Calculated properties

RbAgV2Se4 (space group R-3m) | DFT (r2SCAN) | magnetic moment per atom: 0.00 μ_B/atom
AgH₅KRb₂ (space group I4/mcm) | DFT (r2SCAN) | magnetic moment per atom: 0.00 μ_B/atom
FeMnSc₂Si₂ (space group Pmc2₁) | DFT (r2SCAN) | FM stabilisation energy against the most favourable competing order: -71 meV per magnetic atom
AsRhZr (space group F4̄3m) | hybrid DFT (HSE06) | calculated direct band gap: 1.99 eV
B₂CaRh₃ (space group P6/mmm) | DFT (r2SCAN) | mean atomic volume: 13.0 A^3/atom [experimental value: volume = 12.98 Å³/atom (diffraction)]
Tl2PbO2 (space group P-3m1) | r2SCAN+rVV10 | E_form: -0.82 eV atom⁻¹
sodium hexafluorophosphate (space group R3̄) | DFT (PBE) | magnetic moment per atom: 0.00 μ_B/atom
barium hexafluoroplatinate (space group R3̄) | derived from G₀W₀@HSE06 | ΔE_g (G₀W₀ − HSE06): 2.51 eV